orthorhombic Fe6GaAl5 (space group Cmmm), spins ferromagnetic
functional: DFT-PBEsol
atomic volume: 12 Å3/atom

rhombohedral boron nitride (space group R3m)
functional: MACE-MPA-0 (machine-learned potential)
atomic volume: 6 Å3/atom
experiment: BN (F-43m): volume = 5.91 Å³/atom (diffraction)

orthorhombic Rb2Pt3S4 (space group Fmmm), -2% biaxial strain in the (001) plane
functional: DFT (LDA)
atomic volume: 23 Å3/atom
experiment: unstrained Rb2Pt3S4 (Fmmm): volume = 25.59 Å³/atom (diffraction)

indium antimonide-I, -1.6% biaxial strain in the (110) plane
functional: DFT-r2SCAN
atomic volume: 35 Å3/atom
experiment: unstrained InSb (F-43m): volume = 33.85 Å³/atom (diffraction)

orthorhombic ordered Hf1.5Ti0.5Ni3 (space group Amm2)
functional: DFT-r2SCAN
atomic volume: 14 Å3/atom

B1 tantalum carbide
functional: MS-B86bl
atomic volume: 11 Å3/atom
experiment: volume = 11.04 Å³/atom (diffraction)

Pd2PtZn2O8 (space group C2/m)
functional: DFT-PBEsol
atomic volume: 11 Å3/atom

trigonal AlSiO3 (space group P-31m), +1% biaxial strain in the (0001) plane
functional: DFT-r2SCAN
atomic volume: 11 Å3/atom

trigonal RbGeBiI6 (space group P312)
functional: PET-OMat-S+D3(BJ) (machine-learned potential)
atomic volume: 45 Å3/atom

orthorhombic CrRh2 (space group Pnma)
functional: DFT-PBEsol
atomic volume: 13 Å3/atom

tetragonal V2ReAl (space group P4_2/mmc)
functional: LAK
atomic volume: 14 Å3/atom

hexagonal HgCoS2 (space group P6_3/mmc)
functional: DFT (LDA)
atomic volume: 17 Å3/atom